{"formula": "CuMg4O5", "sg": "I4/m", "xc": "r²SCAN+rVV10", "modulus of rigidity [GPa]": 115, "Young's modulus [GPa]": 282}
{"formula": "CaSrN", "sg": "C2/m", "case": "(201) slab", "xc": "r²SCAN+rVV10", "work function [eV]": 2.54}
{"formula": "KCu4S3", "sg": "P4/mmm", "expt.": "band gap = 0 eV (metallic, no gap)", "xc": "r²SCAN", "theoretical energy band gap [eV]": 0.00}
{"formula": "R-Nb2O5", "sg": "C2/m", "expt.": "Nb2O5 (phase not stated): density = 4.47 g/cm³ (theoretical (fully dense)), cohesive energy = 6.79 eV per atom", "xc": "r²SCAN", "mass per unit volume [g cm⁻³]": 4.49, "formation energy ΔEcp relative to the most competing phases [meV atom⁻¹]": 9, "cohesive energy per atom [eV per atom]": 6.73}
{"formula": "ThTaN3", "sg": "Pnma", "xc": "HSE", "K_HSE06 [GPa]": 265, "shear modulus (HSE06) [GPa]": 146, "HSE06 Young's modulus [GPa]": 370}
{"formula": "Cd2Si2SbAs3", "sg": "Pc", "xc": "r²SCAN+rVV10", "modulus of rigidity [GPa]": 31, "Young's modulus [GPa]": 81}
{"formula": "Bi6SeO12", "sg": "R-3", "case": "Pb replacing Bi (PbBi)", "xc": "the study of a defect (r²SCAN, along one configuration coordinate)", "defect Huang-Rhys factor S": 17.3, "width of the acceptor-related luminescence band at room temperature [eV]": 0.55}
{"formula": "Rb2MgAlGe2", "sg": "P-4m2", "case": "(001) surface", "xc": "r²SCAN", "adsorption energy of the undissociated H2O molecule with the r²SCAN meta-GGA [eV]": -0.61}
{"formula": "Al26ZnAs26Te", "sg": "F-43m", "xc": "r²SCANh", "formation energy from the elements [eV per atom]": -0.64}
{"formula": "ThNi2P2", "sg": "P4/nmm", "xc": "r²SCAN", "formation energy from the elements [eV per atom]": -1.07}
{"formula": "AuDyS2", "sg": "R-3m", "xc": "DD-r²SCANH", "remark": "4f levels left out", "lowest direct band-to-band transition energy minus band gap in DD-r2SCANH [eV]": 0.76}
{"formula": "Sc2Se3", "sg": "Fddd", "expt.": "band gap = 2.13 eV", "xc": "r²SCAN+rVV10", "theoretical energy band gap [eV]": 0.89}
{"formula": "BeSiB2", "sg": "I41/amd", "xc": "r²SCAN", "cell volume per atom [Å³ per atom]": 9.2}
{"formula": "SnMgAg2Se4", "sg": "I-4", "xc": "r²SCAN+rVV10", "formation energy from the elements [eV per atom]": -0.56}
{"formula": "Sn2HfNa6S9", "sg": "C2/m", "case": "(40-1) slab", "xc": "r²SCAN+rVV10", "surface energy γ [J m-2]": 0.60}
{"formula": "CdGeO3 ilmenite", "sg": "R-3", "case": "ion: Cu, by: interstitial, directions: 1", "xc": "a search for hops corrected in HSE06 (with a learned potential, which alone relaxed some or all structures)", "Em (Cu_i, lowest-barrier path, HSE06) [eV]": 1.58}
{"formula": "Cd13PbLi2Se16", "sg": "I-42m", "xc": "r²SCAN", "formation energy from the elements [eV per atom]": -0.76}
{"formula": "Ga4Ge3O12", "sg": "C2/m", "xc": "HSE", "theoretical smallest direct gap [eV]": 3.96, "theoretical electronic band gap Eg with SOC included [eV]": 3.96, "mass per unit volume [g cm⁻³]": 5.89, "formation energy ΔEcp relative to the most competing phases [meV atom⁻¹]": 12}
{"formula": "TiDy12Si11O41", "sg": "Cm", "xc": "derived from HSE06, and from the study of self-trapping (r²SCAN, with the carrier's self-interaction removed), with any spin-orbit correction", "remark": "4f levels left out", "theoretical bandgap with any SOC correction, minus the depth of the hole polaron level [eV]": 1.92}
{"formula": "KLiIn2S4", "sg": "I-42m", "xc": "r²SCAN+rVV10", "magnetic moment per atom [μB per atom]": 0.00}
{"formula": "Nb12N13", "sg": "I-4m2", "case": "(001) surface, slab: large", "xc": "RPBE", "CO adsorption energy (RPBE) [eV]": -0.28}
{"formula": "Ga4RhN5", "sg": "P-4m2", "xc": "r²SCAN", "modulus of rigidity [GPa]": 85, "Young's modulus [GPa]": 222}
{"formula": "GaCsS2-mC16", "xc": "r²SCAN+rVV10", "magnetic moment per atom [μB per atom]": 0.00}
{"formula": "Pt9TmSb2", "sg": "P-3m1", "case": "(0001) slab", "xc": "the study of adsorption in HSE06 (starting from r²SCAN's structures)", "H adsorption energy (HSE06) [eV]": -0.66, "S adsorption energy (HSE06) [eV]": -1.11, "E_ads(H) − E_ads(S) (HSE06) [eV]": 0.46}